DFT results

Al₃P₂As (#119); GFN1-xTB (tight binding); average volume per atom: 21.5 Å^3/atom
PtCoFe₂B₄ (#6); PET-OMat-S (machine-learned potential); average volume per atom: 8.6 Å^3/atom
Ni₆CoMn (#123), +1.5% uniaxial strain along [001]; DFT (PBE); average volume per atom: 11.2 Å^3/atom
brookite TiO2 (Pbca), -3% uniaxial strain along [010]; GFN1-xTB (tight binding); average volume per atom: 9.5 Å^3/atom [experiment: unstrained TiO2 (Pbca): volume = 10.72 Å³/atom (diffraction)]
TaVO₄ (#36), at 5 GPa; DFT (PBEsol); average volume per atom: 10.9 Å^3/atom
ordered HgS₀.₅Se₀.₅ (#38); rev-vdW-DF2; average volume per atom: 23.8 Å^3/atom
mawbyite (H₂PbFe₂As₂O₁₀); PET-OMat-S (machine-learned potential); average volume per atom: 12.1 Å^3/atom [experiment: volume = 11.50 Å³/atom (diffraction)]
AlTa (#123); DFT (PBEsol); average volume per atom: 16.4 Å^3/atom